1. VW₂MoSi₈ in #65: PET-OMat-S (machine-learned potential) G_Hill 152.9 GPa, VRH-averaged elastic modulus E 365.5 GPa, Poisson's ratio (Hill) 0.195, longitudinal wave speed c_L in a polycrystal 7.294 km s⁻¹, polycrystalline shear wave velocity 4.488 km s⁻¹, Debye temperature derived from elastic moduli 619.5 K
2. Ba₃Zr₂SnO₉ in #123: GGA-PBE orientationally averaged effective hole mass (harmonic average) 1.178 m_0
3. rock-salt TiN in Fm-3m, +0.75% biaxial strain in the (001) plane: GGA-PBEsol lowest Γ-point phonon frequency excluding acoustic modes (imaginary reported as negative) 512.4 cm-1
4. SbNiO₃ in #146: GGA-PBE (remark: doubtful) orientationally averaged effective hole mass (harmonic average) 2.280 m_0
5. NbS₂ in #194: GFN1-xTB (tight binding) computed band gap 0.0 eV; vs measured: band gap 0 eV (2H, a metal, no gap)
6. Ga2Al2P3As in Pm, +2.4% biaxial strain in the (100) plane: GGA-PBEsol lattice parameter a 6.691 Å, lattice parameter b 3.991 Å, unit-cell parameter c 6.905 Å, density 3.463 g/cm³, average nearest-neighbour interatomic distance 2.386 Å, shortest center-to-vertex distance in the Al coordination polyhedron 2.390 Å
7. Li2PbO2 in P212121: GGA-PBEsol polycrystalline shear wave velocity 1.835 km s⁻¹, Debye temperature derived from elastic moduli 256.8 K
8. Sr₂HfTiO₆ in #25, +2% uniaxial strain parallel to [010]: GGA-PBEsol CBM effective mass 1.51 m_0
9. CsRbCd₂F₆ in #225, -1% uniaxial strain parallel to [111]: PW91 ΔE vs. the undeformed cell 0.339 meV/atom, uniaxial normal stress (compression negative) -0.583 GPa
10. ordered Hf₀.₅Ti₀.₅I₄ in #3, -0.5% uniaxial strain parallel to [010]: PBE+D3(BJ) average volume per atom 38 Å^3/atom
11. Ge₃Hf₃N₈ in #5: r2SCAN+rVV10 computed band gap 2.1 eV
12. half-Heusler ScAuSn, -1.5% uniaxial strain parallel to [001]: r²SCAN average volume per atom 22 Å^3/atom; vs measured: unstrained ScAuSn (F-43m): volume 22.04 Å³/atom (diffraction)
13. cubic SrSnO3 in Pm-3m: GW (G0W0@PBE) computed band gap 3.6 eV; vs measured: SrSnO3 (perovskite, Pnma): optical gap 4.06 eV
14. CuFeV4O12 in P-1, +1% uniaxial strain along [100], other dimensions held: DFT-LDA magnetic moment per atom 0.3 μB per atom
15. MgZnO2 in P3m1: HSE06@PBE computed lowest direct bandgap 3.465 eV; vs measured: MgZnO2 (alloy, P63mc): band gap 4.5 eV (film)
16. Fe₄Co₂PtNi in #12: MACE-MPA-0 (machine-learned potential) average volume per atom 12 Å^3/atom